First-principles data

HSE03 run on BC2Sc2W2 in P1, no. 1 finished: theoretical band gap = 0.00 eV
LDA (VWN) run on Fe2PtPd4Ni5 in Pm, +2.25% biaxial strain in the (001) plane finished: theoretical band gap = 0.00 eV
vdW-DF-cx run on ordered AgTe0.5S0.5 in Cmc2_1, no. 36 finished: theoretical band gap = 0.00 eV
OFR2 run on NiPt2Zn in I4/mmm, no. 139, ISPIN = 1 finished: theoretical band gap = 0.00 eV
HISS run on CuO2Sr in Cmcm, no. 63 (remark: doubtful) finished: theoretical band gap = 1.52 eV; vs experiment: band gap 1.42 eV (single crystal, 300 K, polarized absorption)
HISS run on Eu4MgSr in P4/mmm, no. 123 finished: theoretical band gap = 0.00 eV
LDA run on ordered In0.25Al0.75P0.5Sb0.25As0.25 in Cm, no. 8, biaxial ε_∥ = +1%, (100) plane finished: theoretical band gap = 0.73 eV
DD-r2SCANH run on C2N4O4S3 in C2/c, no. 15 finished: theoretical band gap = 4.10 eV
HSE06+D3 run on Ga7AlTeSe7 in P3m1 finished: theoretical band gap = 1.47 eV
LDA run on Se4Te2V2W in P3m1, no. 156, FM finished: theoretical band gap = 0.00 eV
HSE06 run on Cd2MgS6Zn3 in Pm, no. 6 finished: theoretical band gap = 2.80 eV
HSE06+D3(BJ) run on CN6O in Pnma finished: theoretical band gap = 4.89 eV